Simulation summary

Q: What does DFT-HSE06 give for Sn_Ga in a sheet of AlGaO3 (1 of 7 replaced) (remark: doubtful)?
A: The calculated widest gap near the Fermi level is 1.337 eV.

Task: estimate the HSE03 result for tetragonal Zn2SiGeAs4 (#82).
Answer: calculated widest gap near the Fermi level 1.254 eV and calculated gap between filled and empty levels 1.254 eV

Q: What does r2SCAN+D3(BJ) give for I_Se (next to 1 Pt and 2 Sn) in monoclinic PtSnS2Se2 (#6) (1 of 8 replaced)?
A: The calculated widest gap near the Fermi level is 0.619 eV and the calculated gap between filled and empty levels is 0.000 eV.

Q: What does HSE06@PBE give for a neutral O vacancy (next to 1 Ga and 3 In) in In2GaAlO6 (P-6m2) (30-atom cell)?
A: The calculated widest gap near the Fermi level is 1.562 eV and the calculated gap between filled and empty levels is 1.085 eV.

Task: estimate the DFT-HSE06 result for neutral O_i in tetragonal InScN2 (#123) (32-atom simulation cell).
Answer: calculated widest gap near the Fermi level 1.755 eV and calculated gap between filled and empty levels 1.755 eV

Task: estimate the HSEsol result for Si_Tl in monoclinic TlBS3 (#14) (12.5% Si-doped).
Answer: calculated widest gap near the Fermi level 1.134 eV, calculated gap between filled and empty levels 0.988 eV, net spin moment of the cell 1 μB and largest spin moment on one atom 0.191 μB

Task: estimate the PBE0@PBE result for monoclinic Zn5MgO6 (#8).
Answer: calculated widest gap near the Fermi level 3.557 eV and calculated gap between filled and empty levels 3.557 eV

Q: What does DFT (LDA) give for In_Sn in tetragonal TiSn2GeSe8 (#81) (1 of 4 replaced) (remark: doubtful: the moment doesn't fit the electron count, so bands are partly filled on this k-mesh)?
A: The calculated widest gap near the Fermi level is 0.834 eV and the calculated gap between filled and empty levels is 0.000 eV.

Task: estimate the DFT-PBEsol result for Sr substituting for Na (9-fold site) in Na6S5O (P3) (1 in 18).
Answer: calculated widest gap near the Fermi level 0.263 eV and calculated gap between filled and empty levels 0.000 eV

Q: What does DFT-HSE06 give for monoclinic Al8Se7S (#8)?
A: The calculated widest gap near the Fermi level is 1.888 eV and the calculated gap between filled and empty levels is 1.888 eV.

Task: estimate the DFT-HSE06 result for P substituting for C (site 6 of 8) in TiSiC2 (P3m1) (1 in 24).
Answer: calculated widest gap near the Fermi level 1.084 eV, calculated gap between filled and empty levels 0.035 eV, net spin moment of the cell 1 μB and largest spin moment on one atom 0.240 μB

Task: estimate the DFT-PBEsol result for neutral V_Ta (site 1 of 2) in rhombohedral Ta2AgLiO6 (#146) (40-atom simulation cell).
Answer: calculated widest gap near the Fermi level 2.305 eV and calculated gap between filled and empty levels 0.000 eV

Task: estimate the PBE0 result for neutral V_Cs in cubic K3CsIBr3 (#221) (32-atom simulation cell) (remark: doubtful: the run may have ended in a false, metastable or unconverged electronic or spin state).
Answer: calculated widest gap near the Fermi level 3.422 eV, calculated gap between filled and empty levels 2.429 eV and largest spin moment on one atom 0.142 μB

Task: estimate the HSE06@PBE result for PbF4 (I4/mmm).
Answer: calculated widest gap near the Fermi level 3.783 eV and calculated gap between filled and empty levels 3.783 eV

Task: estimate the DFT (LDA) result for Ga_In (site 3 of 3) in orthorhombic Al3In3AsSb5 (#25) (1 of 6 replaced).
Answer: calculated widest gap near the Fermi level 0.277 eV and calculated gap between filled and empty levels 0.277 eV

Task: estimate the DFT-PBEsol result for neutral Nb_Ta in rhombohedral NbTaLi2O6 (#146) (40-atom simulation cell).
Answer: calculated widest gap near the Fermi level 3.497 eV and calculated gap between filled and empty levels 3.497 eV

Task: estimate the DFT-PBE result for neutral Cd_i in trigonal Zn2CdMgO4 (#156) (32-atom simulation cell).
Answer: calculated widest gap near the Fermi level 0.298 eV and calculated gap between filled and empty levels 0.291 eV

Task: estimate the DFT-PBE result for orthorhombic TlGeI3 (#63).
Answer: calculated widest gap near the Fermi level 1.693 eV and calculated gap between filled and empty levels 1.693 eV

Task: estimate the mBJ result for P substituting for Si (next to 1 Ge and 3 Si) in SiGe (R3m) (under +0.5% of biaxial strain in the (0001) plane ({111} on the underlying cubic axes), 25% P).
Answer: calculated widest gap near the Fermi level 0.597 eV and calculated gap between filled and empty levels 0.000 eV
Experimentally, Si0.5Ge0.5 (alloy, amorphous) has an optical gap of 1.45 eV (film, hydrogenated a-Si,Ge:H, about 50 at.% Ge, glow discharge, Tauc plot).

Q: What does GFN1-xTB (tight binding) give for a neutral C-on-Si antisite in SiC (Imm2) (under +2.25% of biaxial strain in the (110) plane, 32-atom cell) (remark: doubtful)?
A: The calculated widest gap near the Fermi level is 1.905 eV and the calculated gap between filled and empty levels is 1.905 eV.
When undoped SiC (3C) is measured, the band gap is 2.3 eV (indirect; same value listed for 0 K and room temperature).

Task: estimate the DFT-PBE result for Ge3Si5 (Cm).
Answer: calculated widest gap near the Fermi level 0.552 eV and calculated gap between filled and empty levels 0.552 eV

Q: What does HSEsol give for neutral V_Zr (4-fold site) in tetragonal TiZr2HfO8 (#82) (24-atom simulation cell)?
A: The calculated widest gap near the Fermi level is 2.627 eV, the calculated gap between filled and empty levels is 1.450 eV, the net spin moment of the cell is 4 μB and the largest spin moment on one atom is 0.643 μB.

Task: estimate the DFT-PBE result for InGaO3 (R-3).
Answer: calculated widest gap near the Fermi level 1.769 eV and calculated gap between filled and empty levels 1.769 eV
In the lab, InGaO3 (β-Ga2O3 type, C2/m) shows a band gap of 3.3 eV (approximate).

Task: estimate the HSE06@PBE result for tetragonal AuNaF4 (#140).
Answer: calculated widest gap near the Fermi level 4.101 eV and calculated gap between filled and empty levels 4.101 eV

Q: What does PBE+D3 give for neutral V_Si (site 1 of 2) in tetragonal GeSi5N8 (#82) (28-atom simulation cell)?
A: The calculated widest gap near the Fermi level is 2.651 eV and the calculated gap between filled and empty levels is 0.050 eV.

Task: estimate the PBE0 result for trigonal InGa5N6 (#156).
Answer: calculated widest gap near the Fermi level 2.740 eV and calculated gap between filled and empty levels 2.740 eV

Task: estimate the HSE06@PBE result for neutral V_S (site 2 of 8) in trigonal Sn2ZrHfS8 (#156) (36-atom simulation cell).
Answer: calculated widest gap near the Fermi level 1.465 eV and calculated gap between filled and empty levels 1.465 eV

Q: What does r2SCAN+D4 give for a neutral Ga vacancy (site 3 of 3) in Ga7P4As3 (R3) (42-atom cell)?
A: The calculated widest gap near the Fermi level is 1.587 eV and the calculated gap between filled and empty levels is 0.000 eV.

Q: What does DFT (LDA) give for GeSiC2 (P3m1)?
A: The calculated widest gap near the Fermi level is 1.378 eV and the calculated gap between filled and empty levels is 1.378 eV.

Q: What does PBE+D3(BJ) give for Ag_Sn (site 2 of 2) in monoclinic Sn3Cd3Cu2O8 (#5) (1 of 6 replaced)?
A: The calculated widest gap near the Fermi level is 0.311 eV and the calculated gap between filled and empty levels is 0.000 eV.

Q: What does PBEsol0 give for monoclinic GaAl3O6 (#8)?
A: The calculated widest gap near the Fermi level is 6.493 eV and the calculated gap between filled and empty levels is 6.493 eV.
Experiment gives GaAl3O6 (alloy, R-3c) a band gap of 7.88 eV (film, XPS energy-loss onset).

Q: What does DFT-PBE give for Sc_Hf (site 1 of 2) in orthorhombic ZrHf3O8 (#38) (1 of 6 replaced) (remark: doubtful: the moment doesn't fit the electron count, so bands are partly filled on this k-mesh)?
A: The calculated widest gap near the Fermi level is 4.276 eV and the calculated gap between filled and empty levels is 0.000 eV.